Simulation summary

H (space group P63/mmc) (at 4 GPa) was studied in rVV10 (remark: doubtful: two programs disagree under rVV10), where its calculated smallest direct gap equals 7.049 eV. Experiment gives H2 (solid, P63/mmc) an optical gap of 10.9 eV (electronic excitation threshold at zero pressure).
Within r²SCAN, cubic AlPdLi2 (space group F-43m, no. 216) is found to have a bulk resistivity at room temperature of 7.6 μΩ cm.
trigonal ScRbS2O8 (space group P-3m1, no. 164) was studied in r²SCAN (remark: without LO-TO splitting), where its highest Γ-point phonon frequency equals 1299 cm^-1.
Within BEEF-vdW, tetragonal CoYC (space group P42/mmc, no. 131) is found to have an electronic density of states near the Fermi level (within about 0.4 eV) of 0.660 states/eV per atom, a spin polarization near the Fermi level of -31.10 % and a largest single-site spin moment (m_max) of 0.536 Bohr magnetons.
SnBr2 (space group C2/m) (at 2 GPa) was studied in r²SCAN+rVV10, where its V/N equals 29.0 Å^3/atom.
Within mBEEF, trigonal GaSnAgF6 (space group P312, no. 149) (remark: doubtful) is found to have an orientationally averaged effective hole mass (harmonic average) of 4.612 m_e.
Au2Cu3In (space group P-6m2) was studied in SOGGA, where its formation energy from the elements equals 0.12 eV atom⁻¹.
Within GGA-PBEsol, beta-MoSi2 (space group P6222, no. 180) (+1.8% [1-100]/[0001] shear strain) (remark: doubtful: the gap is so narrow that the bands may be crossed or inverted) is found to have a calculated energy gap of 0.03 eV.
tetragonal Zr2Sc8CdMg (space group I4/mmm, no. 139) (+1.6% (110) biaxial strain, out-of-plane dimension fixed) was studied in SCAN+rVV10, where its electronic density of states near the Fermi level (within about 0.4 eV) equals 1.377 states/eV per atom.
Within GGA-PBEsol, hexagonal AuAgLi6O2 (space group P-6m2, no. 187) is found to have a V/N of 14.4 Å^3/atom.
Within GGA-PBEsol, Ca2AuCu3 (space group Cm) is found to have a V/N of 18.7 Å^3/atom.
Within MS-PBEl, rhombohedral TiGa2CaO6 (space group R3, no. 146) is found to have a V/N of 11.0 Å^3/atom.
TaNO (space group I41md) was studied in MS0, where its V/N equals 13.1 Å^3/atom. When TaNO (P21/c) is measured, the volume is 10.76 Å³/atom (diffraction).
Within SevenNet-0 (machine-learned potential), hexagonal Zn3YN3 (space group P63/mmc, no. 194) is found to have a formation energy from the elements of -0.47 eV atom⁻¹.
Within r²SCAN, monoclinic Al5CuCo2 (space group Pm, no. 6) is found to have a mean distance between the cobalt site and the 12 closest atoms of 2.623 Å.
Within GGA-PBEsol, trigonal ZrHf3S2 (space group P-3m1, no. 164) is found to have an elastic modulus C33 of 215.6 GPa, an elastic modulus C44 of 92.27 GPa, a max. Γ phonon freq. (computed cell) of 384.7 cm^-1, a mixing enthalpy with respect to P-3m1 Zr2S and P-3m1 Hf2S of 1.268 meV per atom, a ν (Hill average) of 0.323 and a polycrystalline longitudinal sound velocity of 4.639 km s⁻¹.